DFT results

## scheelite-type ZrGeO4
r2SCAN+rVV10 results
cell parameter a: 4.864 angstrom
c-axis lattice parameter: 10.557 angstrom
experimental value: a = 4.866, c = 10.55 Å

## L12 Rh3Hf
r2SCAN+rVV10 results
cell parameter a: 3.902 angstrom
experimental value: a = 3.916 Å (Cu3Au type)

## SnNb2C MAX phase (P63/mmc, no. 194)
BEEF-vdW results
cell parameter a: 3.268 angstrom
c-axis lattice parameter: 13.941 angstrom
experimental value: a = 3.247, c = 13.771 Å (293 K, powder X-ray diffraction)

## Sr2ZnSn2OS6 (P-421m)
r2SCAN0 results
cell parameter a: 9.676 angstrom
c-axis lattice parameter: 6.353 angstrom
experimental value: a = 9.664, c = 6.33 Å (tetragonal)

## triclinic BaPdI4O12 (P1, no. 1)
r2SCAN+rVV10 results
cell parameter a: 5.670 angstrom
cell length b: 7.260 angstrom
c-axis lattice parameter: 7.997 angstrom
α: 105.63 °
∠(a, c): 93.33 °
γ: 112.55 °

## EuMnO3 (Pnma)
RPBE results
cell parameter a: 5.532 angstrom
cell length b: 7.769 angstrom
c-axis lattice parameter: 5.475 angstrom
experimental value: a = 5.866, b = 7.448, c = 5.34 Å (diffraction, on the paper's own axes)

## orthorhombic Ni3B (Pnma, no. 62)
r2SCAN+D4 results
cell parameter a: 5.125 angstrom
cell length b: 6.539 angstrom
c-axis lattice parameter: 4.324 angstrom
experimental value: a = 5.222, b = 6.617, c = 4.392 Å (polycrystal, 293 K, Guinier powder X-ray diffraction, on the paper's own axes)

## orthorhombic GdSi (Pnma, no. 62)
HSE06+D3 results
cell parameter a: 7.823 angstrom
cell length b: 3.809 angstrom
c-axis lattice parameter: 5.670 angstrom
experimental value: a = 7.973, b = 3.858, c = 5.753 Å (diffraction, on the paper's own axes)

## ZrB12 (Fm-3m)
rVV10 results
cell parameter a: 7.412 angstrom
experimental value: a = 7.408 Å

## monoclinic Li2ZrO3 (C2/c)
r2SCAN results
cell parameter a: 5.371 angstrom
cell length b: 9.034 angstrom
c-axis lattice parameter: 5.397 angstrom
∠(a, c): 112.03 °
experimental value: a = 5.422, b = 9.022, c = 5.419 Å (neutron powder diffraction, on the paper's own axes)

## CeNi2Al3 (P6/mmm)
vdW-DF3-opt2 results
cell parameter a: 5.264 angstrom
c-axis lattice parameter: 4.018 angstrom
experimental value: a = 5.28, c = 4.04 Å (CaCu5 type superstructure)

## tetragonal Fe3P (I-4, no. 82)
BLYP results
cell parameter a: 9.217 angstrom
c-axis lattice parameter: 4.445 angstrom
experimental value: a = 9.11, c = 4.458 Å (D0_e)

## barite-type CrBaO4
r2SCAN+D3 results
cell parameter a: 9.080 angstrom
cell length b: 5.494 angstrom
c-axis lattice parameter: 7.303 angstrom
experimental value: a = 9.117, b = 5.526, c = 7.335 Å (powder X-ray diffraction at ambient conditions, on the paper's own axes)

## Mg3(BO3)2 (Pnnm)
r2SCANh results
cell parameter a: 4.488 angstrom
cell length b: 5.376 angstrom
c-axis lattice parameter: 8.388 angstrom
experimental value: a = 4.497, b = 5.398, c = 8.416 Å (diffraction, on the paper's own axes)

## orthorhombic InBa2SbSe5 (Cmc21, no. 36)
revPBE+D3 results
cell parameter a: 4.277 angstrom
cell length b: 18.838 angstrom
c-axis lattice parameter: 13.032 angstrom
experimental value: a = 4.305, b = 18.968, c = 13.034 Å (153 K, diffraction, on the paper's own axes)

## Bi4Ge3O12 (I-43d)
vdW-DF2 results
cell parameter a: 10.861 angstrom
experimental value: a = 10.52 Å

## Rb4Ge(P2Se6)2 (Pca21)
PBE0 results
cell parameter a: 14.826 angstrom
cell length b: 7.595 angstrom
c-axis lattice parameter: 24.769 angstrom
experimental value: a = 14.188, b = 7.357, c = 24.291 Å (293 K, diffraction, on the paper's own axes)

## β-pyrochlore Os2RbO6
vdW-DF-cx results
cell parameter a: 10.135 angstrom
experimental value: a = 10.114 Å (β-pyrochlore)

## orthorhombic NiLa (Cmcm, no. 63)
MS2 results
cell parameter a: 3.805 angstrom
cell length b: 10.727 angstrom
c-axis lattice parameter: 4.312 angstrom
experimental value: a = 3.907, b = 10.81, c = 4.396 Å (on the paper's own axes)

## triclinic NaCaB5O6(OH)6·5H2O (P-1, no. 2)
rev-vdW-DF2 results
cell parameter a: 6.604 angstrom
cell length b: 8.712 angstrom
c-axis lattice parameter: 12.784 angstrom
α: 105.18 °
∠(a, c): 90.53 °
γ: 108.32 °

## half-Heusler SnNiHf
PBE results
cell parameter a: 6.123 angstrom
experimental value: a = 6.083 Å (AgAsMg type, powder)

## orthorhombic Th2Cu3K3S7 (Cmcm, no. 63)
rVV10 results
cell parameter a: 4.085 angstrom
cell length b: 14.034 angstrom
c-axis lattice parameter: 24.877 angstrom

## hexagonal InSc3 (P63/mmc, no. 194)
SCAN results
cell parameter a: 6.370 angstrom
c-axis lattice parameter: 5.212 angstrom
experimental value: a = 6.42, c = 5.18 Å (X-ray diffraction)

## L12 Pt3Er
BEEF-vdW results
cell parameter a: 4.126 angstrom
experimental value: a = 4.05 Å (ordered Cu3Au type)

## triclinic CuCsS6 (P-1, no. 2)
PBEsol results
cell parameter a: 7.101 angstrom
cell length b: 10.755 angstrom
c-axis lattice parameter: 11.079 angstrom
α: 74.76 °
∠(a, c): 86.04 °
γ: 77.67 °

## hcp Tm (P63/mmc)
PBE+D3 results
cell parameter a: 3.513 angstrom
c-axis lattice parameter: 5.452 angstrom
experimental value: a = 3.538, c = 5.554 Å (α, 298 K)

## C15 CaAl2 (Fd-3m)
B3LYP results
cell parameter a: 8.065 angstrom
experimental value: a = 8.04 Å (C15 (Cu2Mg type), diffraction)

## orthorhombic HgCs2Cl4 (Pnma, no. 62)
PBEsol results
cell parameter a: 9.764 angstrom
cell length b: 7.468 angstrom
c-axis lattice parameter: 13.658 angstrom
experimental value: a = 9.82, b = 7.607, c = 13.422 Å (orthorhombic, 300 K, powder XRD, on the paper's own axes)

## W10O29 (P2/m)
LAK results
cell parameter a: 12.224 angstrom
cell length b: 3.778 angstrom
c-axis lattice parameter: 23.813 angstrom
∠(a, c): 94.93 °
experimental value: a = 12.08, b = 3.782, c = 23.62 Å (polycrystal, powder X-ray diffraction, on the paper's own axes)

## tetragonal AuCsI3 perovskite (I4/mmm, no. 139)
BLYP results
cell parameter a: 8.890 angstrom
c-axis lattice parameter: 13.151 angstrom
experimental value: a = 8.285, c = 12.085 Å (tetragonal distorted perovskite, single crystal, 298 K, single-crystal X-ray diffraction)

## orthorhombic Ba3GeS5 (Pnma, no. 62)
revPBE results
cell parameter a: 12.370 angstrom
cell length b: 9.668 angstrom
c-axis lattice parameter: 8.883 angstrom
experimental value: a = 12.053, b = 9.55, c = 8.598 Å (296 K, diffraction, on the paper's own axes)

## cubic CdS (F-43m, no. 216)
PBE+D3 results
cell parameter a: 5.853 angstrom
experimental value: a = 5.818 Å